First-principles data

| Compound | Symmetry | Functional | Volume [Å^3/atom] | measured |
|---|---|---|---|---|
| rock-salt sodium fluoride | Fm$\bar{3}$m | BLYP | 13.1 | volume 12.44 Å³/atom (303 K, diffraction) |
| Zr5Ge3 | P63/mcm | r2SCAN+D4 | 19.8 | - |